First-principles data

We ran WC on zinc-blende ZnS (space group F-43m) (at 4.5 GPa) and found that its volume per atom is 18 Å³ per atom. In the lab, ZnS (F-43m) at ambient pressure shows a volume of 19.09 Å³/atom (diffraction).